formula & symmetry & case & experiment & method & remark & ionization energy [eV] \\
\hline
CsCl-type CsI(110) & - & 15.9 Å film & CsI (Pm-3m): ionisation energy 6.4 eV (photoemission threshold) & PBE0@PBE & - & 6.0 \\
CdCoCl$_{4}$ & C2/m & isolated sheet, 2 layers & - & rev-vdW-DF2 & - & 6.6 \\
Sc$_{2}$Sb$_{2}$S$_{3}$Te$_{3}$ & - & isolated sheet & - & GGA-PBEsol & doubtful & 5.6 \\
antifluorite K$_{2}$Se(111) & Fm-3m & 4.3 Å film & - & PBE+D3 & - & 3.3 \\
Hf2ZrS5Se & Cm & sheet, 1 layer & - & GGA-PBE & - & 6.3 \\
SnSe2 & I-42d & (110) surface, 8.2 Å film & - & GGA-PBEsol & - & 5.9 \\
4H-SiC(10-10) & - & 5.3 Å film, hydrogen-capped & - & GGA-PBE & - & 5.1 \\
MgCdZn$_{3}$S$_{5}$(11-20) & R3m & 3.8 Å film & - & WC & - & 6.2 \\
wurtzite AlAs(11-20) & - & 12.0 Å film & AlAs (F-43m): ionisation energy 6 eV & r²SCAN & - & 5.7 \\
CaPbTe$_{2}$(11-20) & R-3m & 9.0 Å film & - & PBE0@PBE & - & 5.3 \\
Cd$_{2}$PCl(11-20) & P3m1 & 6.4 Å film & - & r²SCAN & - & 5.5 \\
Pb$_{2}$Sn$_{2}$Se$_{3}$S & - & isolated sheet & - & PW91 & doubtful & 4.0 \\
B1 ZnO(001) & - & 17.1 Å film & ZnO (P63mc): ionisation energy 7.82 eV (photoemission threshold) & GGA-PBE & - & 5.1 \\
Ga$_{5}$As$_{4}$Sb(010) & Cm & 4.1 Å film & - & GGA-PBEsol & - & 5.1 \\
MgZnO$_{2}$(11-20) & R3m & 9.7 Å film & - & PBE+D3(BJ) & - & 5.6 \\
2H-MoTe2 & P63/mmc & sheet, 2 layers & MoTe2 (P63/mmc): ionisation energy 4.9 eV ((0001) face, photoemission) & r²SCAN+rVV10 & - & 5.0 \\
ZnSnO$_{3}$(001) & C2/m & 18.0 Å film & - & HSE06@PBE & - & 9.0 \\
As$_{2}$S$_{3}$ & - & isolated sheet & - & GGA-PBE & - & 6.0 \\
wurtzite CdSe(11-20) & P6$_{3}$mc & 6.4 Å film & CdSe (P63mc): ionisation energy 6.62 eV (photoemission) & PBE+D3(BJ) & - & 5.9 \\
In$_{3}$NAs$_{2}$(11-20) & P3m1 & 6.0 Å film & - & GGA-PBEsol & - & 4.9 \\
ilmenite-type MgSiO$_{3}$(0001) & - & 18.3 Å film & - & revTPSS & - & 4.9 \\
PtS$_{2}$ & P-3m1 & isolated sheet, 1 layer & - & r²SCAN+rVV10 & - & 6.7 \\
tetragonal HfO$_{2}$(100) & - & 12.6 Å film & - & GGA-PBE & - & 5.5 \\
Bi$_{2}$Sb$_{4}$Te$_{9}$ & C2/m & isolated sheet, 2 layers & - & LDA & - & 5.0 \\